Simulation summary

When a (010) slab of CaHgP$_2$Sr (Cmc2$_1$) (thickness t = 8.3 Å) is calculated with vdW-DF3-opt1, the calculated bandgap is 0.47 eV.
We ran HISS on a (10-10) slab of rubidium nickel tribromide (P6$_3$/mmc) (thickness t = 6.3 Å) (remark: not the ground state) and found that its calculated bandgap is 4.18 eV.
We ran r2SCAN on P$_5$Sb (P2$_1$/m) and found that its calculated bandgap is 0.00 eV.
When a (100) slab of Au$_3$In$_5$Sn (Imm2) (thickness t = 9.2 Å) is calculated with HSE06, the calculated bandgap is 0.00 eV.
We ran vdW-DF2 on LaSc2Ga4 (Immm) and found that its calculated bandgap is 0.00 eV.
When Cl$_6$Rb$_3$Ti (R-3) is calculated with HSE06, the calculated bandgap is 2.82 eV.
When barium metaniobate (Pbam) is calculated with HSE06, the calculated bandgap is 4.13 eV. Experimentally, BaNb2O6 (C2221) has a band gap of 3.84 eV (powder, diffuse reflectance).
We ran HSE06 on the (110) surface of AuCu4 (I4/mmm) (3.8 Å film) and found that its calculated bandgap is 0.00 eV.